Measurements on SbAs (R3m) find a band gap of 0 eV (metallic, no gap). At the HSE06 level, antimony arsenide (SbAs) (P2_13, No. 198) shows a computed minimum direct band gap of 0.88 eV and a computed energy gap including spin-orbit interaction of 0.80 eV.

According to PBEsol, Rb15Ag8Tb8CuCl48 (Fmm2, No. 42) (remark: 4f levels left out) has a computed minimum direct band gap of 2.10 eV.

As measured, Na2PdC2 (P-3m1) has a smallest direct gap of 2.09 eV (powder, diffuse reflectance). According to HSE06, Na2PdC2 (P-3m1, No. 164) has a computed minimum direct band gap of 1.72 eV and a computed energy gap including spin-orbit interaction of 1.45 eV.

According to HSE06, Ge2OS (R-3) has a computed minimum direct band gap of 1.09 eV, a computed energy gap including spin-orbit interaction of 1.02 eV, a density of 3.38 g/cm³ and an energy relative to competing phases of 184 meV atom⁻¹.

At the HSE06 level, Cs2Mg19Te20 (P-4m2, No. 115) shows a computed minimum direct band gap of 2.44 eV.

According to HSE06, Si39C41 (I-4m2, No. 119) has a computed minimum direct band gap of 1.17 eV.

At the HSE06 level, LiHgZn2AlS5 (P1, No. 1) shows a computed minimum direct band gap of 3.21 eV.

At the HSE06 level, K4Cu2Te2S (C2/c) shows a computed minimum direct band gap of 3.08 eV.